{"formula": "CuBiSb", "sg": "I4mm, tetragonal", "xc": "sX-LDA", "calculated bandgap [eV]": 0.00}
{"formula": "NpNi2Si2", "sg": "I4/mmm", "case": "+2.25% biaxial strain in the (110) plane, other dimensions held", "xc": "PBEsol+SOC", "calculated bandgap [eV]": 0.00}
{"formula": "C10H10Cl2CdN6O2", "sg": "P-1, triclinic", "case": "at 2 GPa", "xc": "HSE06+D3(BJ)", "calculated bandgap [eV]": 3.64}
{"formula": "Sc2HfNiCu2Al3", "sg": "Amm2", "case": "+3.6% biaxial strain in the (001) plane, other dimensions held", "xc": "MS-PBEl", "calculated bandgap [eV]": 0.00}
{"formula": "Al4InP2Sb3", "sg": "Imm2", "case": "+1.5% uniaxial strain along [001]", "xc": "revPBE0", "calculated bandgap [eV]": 2.12}
{"formula": "Hf3SnC4", "sg": "Pm, monoclinic", "xc": "DFT (PBEsol)", "calculated bandgap [eV]": 0.00}
{"formula": "SO2", "sg": "Fm-3m, cubic", "xc": "HSE06+D3(BJ)", "calculated bandgap [eV]": 0.66}
{"formula": "Zr2FeGaC", "sg": "P4/mmm, tetragonal", "xc": "PBEsol+DMFT", "remark": "not the ground state", "calculated bandgap [eV]": 0.00}
{"formula": "CaHgPH", "sg": "R-3m", "xc": "HSE12", "calculated bandgap [eV]": 1.68}
{"formula": "AlGa3O6", "sg": "R3", "xc": "HSE06@PBE", "calculated bandgap [eV]": 5.11, "measured": "Al0.5Ga1.5O3 (alloy, monoclinic beta, C2/m): band gap = 5.15 eV (film, XPS energy loss onset)"}
{"formula": "CsAuMnTe2", "sg": "Cmme, orthorhombic", "case": "spins 120° spiral", "xc": "HSE06 hybrid DFT", "calculated bandgap [eV]": 2.22}
{"formula": "V2CrMn", "sg": "P4/mmm, tetragonal", "xc": "HSE06 hybrid DFT", "calculated bandgap [eV]": 0.00}
{"formula": "stannite Cu2HgGeS4", "sg": "I-42m", "case": "-1% biaxial strain in the (100) plane", "xc": "r2SCAN meta-GGA", "calculated bandgap [eV]": 0.30, "measured": "unstrained Cu2HgGeS4 (high-temperature orthorhombic, Pmn21): band gap = 1.6 eV"}
{"formula": "Ti2CoCuAl4", "sg": "R-3m, rhombohedral", "case": "-0.5% biaxial strain in the (11-20) plane", "xc": "r2SCAN meta-GGA", "calculated bandgap [eV]": 0.00}
{"formula": "CoIr2PdGe4", "sg": "Pm, monoclinic", "xc": "PBEsol+DMFT", "calculated bandgap [eV]": 0.00}
{"formula": "Pt3Ni4Ge4", "sg": "P3m1, trigonal", "xc": "AM05", "calculated bandgap [eV]": 0.00}
{"formula": "AgCuBi", "sg": "I4/mmm", "case": "+2.4% uniaxial strain along [100]", "xc": "HSE06 hybrid DFT", "calculated bandgap [eV]": 0.00}
{"formula": "Ca2Au5Al2", "sg": "P4/mmm, tetragonal", "case": "+1% biaxial strain in the (100) plane", "xc": "r2SCAN meta-GGA", "calculated bandgap [eV]": 0.00}
{"formula": "SrGe2Te3", "sg": "Immm", "xc": "GW (G0W0 from HSE06)", "calculated bandgap [eV]": 0.99}
{"formula": "Nb3Cu", "sg": "Pm-3n, cubic", "xc": "r2SCAN meta-GGA", "calculated bandgap [eV]": 0.00}
{"formula": "Rb3ReO4", "sg": "Imm2", "xc": "HSEsol", "calculated bandgap [eV]": 3.00}
{"formula": "MoFeIr2", "sg": "Pmmm, orthorhombic", "case": "on the lattice of CrFeIr2", "xc": "DFT (PBEsol)", "calculated bandgap [eV]": 0.00}
{"formula": "SeF6", "sg": "Im-3m, cubic", "case": "at 6 GPa", "xc": "r2SCAN meta-GGA", "calculated bandgap [eV]": 5.32}
{"formula": "Nb2WAl12", "sg": "Cm, monoclinic", "xc": "DFT (PBEsol)", "calculated bandgap [eV]": 0.00}
{"formula": "Ga4Al4As6BiSb", "sg": "Pm", "xc": "HSE06 hybrid DFT", "calculated bandgap [eV]": 0.27}
{"formula": "YCuSnS3", "sg": "P21/m, monoclinic", "case": "-1.5% biaxial strain in the (001) plane", "xc": "DFT (PBEsol)", "calculated bandgap [eV]": 1.14}
{"formula": "PdLi8", "sg": "I4/mmm, tetragonal", "xc": "HSEsol", "calculated bandgap [eV]": 0.00}
{"formula": "InGa3P2As2", "sg": "Cm, monoclinic", "xc": "r2SCAN meta-GGA", "calculated bandgap [eV]": 1.15}
{"formula": "Rh2O3(II)-type Al2O3", "xc": "PBE0", "calculated bandgap [eV]": 8.30, "measured": "Al2O3 (α, R-3c): band gap = 8.8 eV (direct)"}
{"formula": "Ba2SrY3Ag3Sn3", "sg": "Imm2, orthorhombic", "case": "+2% biaxial strain in the (100) plane", "xc": "r²SCAN+rVV10", "calculated bandgap [eV]": 0.00}
{"formula": "Ti4CrN4", "sg": "I4/m, tetragonal", "case": "+3.6% biaxial strain in the (001) plane", "xc": "HISS", "calculated bandgap [eV]": 0.00}
{"formula": "Ge2Sn2Se3Te", "sg": "Amm2", "xc": "DFT-LDA", "remark": "doubtful: the gap is so narrow that the bands may be crossed or inverted", "calculated bandgap [eV]": 0.10}